{"formula": "InB3N4", "sg": "P-43m", "xc": "DFT (PBEsol)", "volume [Å³ per atom]": 8.0}
{"formula": "BaAlSiH", "sg": "P3m1", "xc": "revPBE+D3(BJ)", "volume [Å³ per atom]": 20.2}
{"formula": "2H-silicon carbide", "expt.": "volume 10.34 Å³/atom (diffraction)", "xc": "revPBE", "volume [Å³ per atom]": 10.7}
{"formula": "MoRuCo2", "sg": "P4/mmm", "xc": "DFT (r2SCAN)", "volume [Å³ per atom]": 12.2}
{"formula": "NaInO2", "sg": "R-3m", "xc": "DFT (PBEsol)", "volume [Å³ per atom]": 15.2}
{"formula": "molybdenum phosphide", "sg": "P-6m2", "expt.": "volume 14.35 Å³/atom (diffraction)", "xc": "DFT (PBE)", "volume [Å³ per atom]": 14.7}
{"formula": "antifluorite beryllium carbide", "expt.": "volume 6.77 Å³/atom (diffraction)", "xc": "DFT (PBE)", "volume [Å³ per atom]": 6.8}
{"formula": "L10 PtZn", "sg": "P4/mmm", "expt.": "volume 14.40 Å³/atom (diffraction)", "xc": "DFT (r2SCAN)", "volume [Å³ per atom]": 14.1}
{"formula": "Al2GaN3", "sg": "P-3m1", "xc": "DFT (PBEsol)", "volume [Å³ per atom]": 8.7}
{"formula": "rock-salt tantalum monocarbide", "case": "under biaxial strain of -0.5% in the (001) plane", "expt.": "unstrained TaC (Fm-3m): volume 11.04 Å³/atom (diffraction)", "xc": "revPBE", "volume [Å³ per atom]": 11.3}
{"formula": "ordered In0.5Ga0.5Te", "sg": "P4/mmm", "xc": "DFT (PBEsol)", "volume [Å³ per atom]": 27.0}
{"formula": "Heusler ScPd2Al", "sg": "Fm-3m", "xc": "vdW-DF2", "volume [Å³ per atom]": 17.6}
{"formula": "ScAl2GaN4", "sg": "R-3m", "xc": "DFT (LDA)", "volume [Å³ per atom]": 9.1}
{"formula": "rock-salt sodium iodide", "expt.": "volume 33.90 Å³/atom (diffraction)", "xc": "DFT (PBEsol)", "volume [Å³ per atom]": 32.9}
{"formula": "magnesium metasilicate", "sg": "R-3c", "expt.": "MgSiO3 (Pbca): volume 10.42 Å³/atom (diffraction)", "xc": "DFT (r2SCAN)", "volume [Å³ per atom]": 10.4}
{"formula": "rock-salt zirconium mononitride", "case": "P = 5 GPa", "expt.": "ZrN (Fm-3m) at ambient pressure: volume 11.99 Å³/atom (diffraction)", "xc": "optB88-vdW", "volume [Å³ per atom]": 11.9}